Simulation summary

Q: What does HSE give for Y<sub>2</sub>SiAlC (P4/mmm)?
A: The calculated band gap is 0.0 eV.

Task: estimate the r2SCAN+D3(BJ) result for orthorhombic SiS<sub>2</sub>.
Answer: formation energy -0.8 eV per atom
As measured, SiS2 (Ibam) has a formation enthalpy of -250 kJ/mol (298 K, thermochemical tables).

Task: estimate the HSE result for WIrRh<sub>2</sub> (Cmcm).
Answer: volume 14 Å³ per atom

Q: What does GGA-PBEsol give for AgCaAlTe<sub>3</sub> (P1)?
A: The formation energy is -0.7 eV per atom.

Task: estimate the HISS+SOC result for Pt<sub>2</sub>B (P6<sub>3</sub>/mmc) (+1.5% biaxial strain parallel to (0001)).
Answer: volume 13 Å³ per atom

Task: estimate the HSE result for Mg<sub>2</sub>CuAlSe<sub>4</sub> (I-42m) (+1.5% biaxial strain parallel to (100)).
Answer: lowest optical phonon at the zone centre (negative if imaginary) 67.92 cm⁻¹

Q: What does GGA-PBEsol give for Mg<sub>3</sub>Ti<sub>3</sub>In<sub>2</sub> (Amm2)?
A: The lattice constant a is 4.736 Å, the lattice constant b is 6.109 Å, the lattice constant c is 10.56 Å, the density is 4.850 g/cm³ and the mean distance to the nearest neighbour is 2.878 Å.

Q: What does DFT-LDA give for Na2Ag2Br3I (P4/mmm)?
A: The volume is 24 Å³ per atom.

Q: What does GGA-PBEsol give for SrInF<sub>6</sub> (Fm-3m)?
A: The formation energy is -2.6 eV per atom.

Task: estimate the SCAN result for ZrTiNi (P4/nmm) (on the lattice of ZrTiPd).
Answer: calculated band gap 0.0 eV

Q: What does optB86b-vdW give for TaP (P-62m)?
A: The formation energy is -0.3 eV per atom.

Task: estimate the PBEsol+D3(BJ) result for ZnCdO<sub>4</sub> (P2<sub>1</sub>/c).
Answer: hole mass (harmonic mean over directions) 1.118 m_e, shear modulus (Hill average) 52.00 GPa, Young's modulus (Hill average) 140.6 GPa, highest zone-centre vibration of the computed cell 848.9 cm⁻¹, energy of mixing from ZnO2 and CdO2 in the Pa-3 structure 25.24 meV/atom and Poisson's ratio (Hill average) 0.352